DFT results

formula; symmetry; system; measured; method; remark; result
beta-In2Se3; R-3m; -; -; DFT-LDA; -; "elastic constant C44 15.84 GPa; Poisson's ratio (Hill average) 0.283"
LiCuIn2Se4; I-4; -2.4% biaxial strain in the (001) plane; unstrained LiCuIn2Se4 (alloy, I-42d): band gap = 1.5 eV; HSE; -; calculated band gap 1.34 eV
orthorhombic intermetallic FeCoPdIr; Pmmm, no. 47; -; -; SevenNet-0 (machine-learned potential); without LO-TO splitting; highest zone-center phonon 192 cm⁻¹
rhombohedral barium indium iron oxide Ba3InFeO6; R-3c, no. 167; -; -; PBE+U; -; formation energy -2.52 eV per atom
orthorhombic gallium indium arsenide GaIn3As4; Pmm2, no. 25; -; -; SevenNet-0 (machine-learned potential); -; "shear modulus (Hill average) 19.37 GPa; Young's modulus (Hill average) 50.77 GPa; Poisson's ratio (Hill average) 0.310; Vickers hardness (empirical estimate) 2.925 GPa; longitudinal speed of sound in a polycrystal 3.657 km/s; transverse speed of sound in a polycrystal 1.917 km/s"
MoCu; P4/mmm; -; -; r²SCAN; -; volume 13.6 Å³ per atom
NbFeN2; P-4m2; -; -; r²SCAN; doubtful; "density of states within about 0.2 eV of the Fermi level 0.801 states/eV per atom; mean Fermi velocity 2.693 10⁵ m/s"
orthorhombic intermetallic WRuIrCo; Pmmm, no. 47; -; -; optB88-vdW; without LO-TO splitting; highest zone-center phonon 225 cm⁻¹